First-principles data

Task: estimate the PBEsol result for YGaF6 (space group Fm-3m) (-2% biaxial strain in the (001) plane).
Answer: lowest zone-center optical phonon frequency (negative if imaginary) -90.43 cm^-1, average ε∞ 2.078, directionally averaged long-wavelength refractive index 1.442 and linear birefringence (e-ray index minus o-ray index) 0.004

Q: What does PBEsol give for Fr2RbH3 (space group I4/mmm)?
A: The total (electronic + ionic) dielectric constant is 11.6.

Task: estimate the HSE06 result for GaIn3P3Sb (space group #6).
Answer: calculated E_gap 0.17 eV

Task: estimate the vdW-DF3-opt2 result for GeTe2 (space group #60).
Answer: cell volume per atom 30.0 Å³/atom

Task: estimate the HSE06 result for CdPbSe4Sn2 (space group #12) (+1.5% biaxial strain in the (010) plane) (remark: without LO-TO splitting).
Answer: highest optical phonon frequency at Γ 152 cm^-1

Task: estimate the PBEsol result for Sr2Ca2Pb2P2BiSb (space group Cm).
Answer: lowest zone-center optical phonon frequency (negative if imaginary) 30.50 cm^-1

Q: What does PBEsol give for O6Pb3Si (space group #148) (remark: doubtful)?
A: The harmonic average of the effective mass of holes over crystal directions is 0.728 m0.

Q: What does LDA give for Hf3Te (space group #223)?
A: The D(E) averaged from about 0.2 eV below to about 0.2 eV above EF is 1.142 states/eV per atom.

Q: What does PET-OMat-S (machine-learned potential) give for ZnGa6SnN8 (space group P-42m)?
A: The elastic stiffness coefficient c44 is 129.4 GPa, the ν (Hill average) is 0.247, the longitudinal acoustic velocity (polycrystalline average) is 6.808 km s⁻¹, the transverse sound velocity vt of the polycrystalline aggregate is 3.947 km s⁻¹ and the elastic Debye temperature θD is 564.6 K.

Task: estimate the PET-OMAD-S (machine-learned potential) result for AlGa2P2Sb (space group Cm).
Answer: highest Γ-point phonon frequency of the simulation cell 420.1 cm^-1

Task: estimate the r²SCAN+D3(BJ) result for FSeY (space group #187).
Answer: cell volume per atom 18.0 Å³/atom
In experiments on FSeY (Pnma), the volume is 21.28 Å³/atom (diffraction).

Task: estimate the MS0 result for AgAuLu2S6Sr2 (space group #38).
Answer: electron effective mass m* 0.73 m0

Q: What does TPSS give for Al3As3GaP (space group #160) (remark: doubtful: it includes the strain energy of another functional's geometry)?
A: The enthalpy of formation is -0.47 eV/atom.

Q: What does PBEsol give for AgCl6Ta (space group #148) (-0.75% biaxial strain in the (0001) plane) (remark: without LO-TO splitting)?
A: The highest optical phonon frequency at Γ is 373 cm^-1.

Q: What does r²SCAN+SOC give for LaCuGa6 (space group P4/mmm)?
A: The cell volume per atom is 18.5 Å³/atom.

Task: estimate the r²SCAN result for InN4Sc3 (space group #65) (remark: without LO-TO splitting).
Answer: highest optical phonon frequency at Γ 632 cm^-1

Q: What does r²SCAN+D3(BJ)-ATM give for CdS3Si (space group #148)?
A: The average ε∞ is 7.673 and the directionally averaged long-wavelength refractive index is 2.770.

Task: estimate the TPSS result for Hf3NZr (space group #221).
Answer: enthalpy of formation -0.76 eV/atom

Task: estimate the r²SCAN result for As2Ga3In2P3 (space group #160).
Answer: cell volume per atom 23.4 Å³/atom

Task: estimate the PET-OMAD-S+D3(BJ) (machine-learned potential) result for AlInSTe (space group #6) (+1% biaxial strain in the (001) plane).
Answer: cell volume per atom 23.8 Å³/atom

Task: estimate the r²SCAN result for NOTa (space group #109) (+1.5% biaxial strain in the (001) plane, other dimensions held).
Answer: lowest zone-center optical phonon frequency (negative if imaginary) 80.62 cm^-1, average ε∞ 6.710 and directionally averaged long-wavelength refractive index 2.590

Task: estimate the r²SCAN+D3(BJ) result for PNO2F6 (space group C2/m).
Answer: enthalpy of formation -1.97 eV/atom

Task: estimate the vdW-DF-cx result for CsHf2N3 (space group #164).
Answer: calculated E_gap 1.08 eV

Q: What does EAM (force field) give for Ni2Ta3 (space group #139)?
A: The elastic stiffness coefficient c44 is 58.81 GPa and the ν (Hill average) is 0.392.

Task: estimate the r²SCAN result for Cs2FeCdC6N6 (space group Fm-3m).
Answer: calculated E_gap 4.66 eV

Task: estimate the PBEsol result for BaIn2O2 (space group #141) (remark: without LO-TO splitting).
Answer: highest optical phonon frequency at Γ 414 cm^-1

Task: estimate the PBEsol result for β-BeO (+1% uniaxial strain along [110]).
Answer: strain-induced change in total energy 0.744 meV/atom and uniaxial stress (tension positive) 3.342 GPa

Task: estimate the r²SCAN result for chalcopyrite CuInTe2 (-0.5% biaxial strain in the (110) plane).
Answer: lowest zone-center optical phonon frequency (negative if imaginary) 50.75 cm^-1

Task: estimate the r²SCAN+rVV10 result for Cl8InK2Tl (space group #82) (remark: doubtful).
Answer: harmonic average of the effective mass of holes over crystal directions 2.548 m0

Q: What does mBEEF give for CuRuScZr (space group #216)?
A: The D(E) averaged from about 0.2 eV below to about 0.2 eV above EF is 0.570 states/eV per atom.

Q: What does HSE06 give for AuSi2SrZn (space group #119)?
A: The enthalpy of formation is -0.43 eV/atom.

Q: What does MS0 give for AgGaIrTi (space group #216)?
A: The cell volume per atom is 15.0 Å³/atom.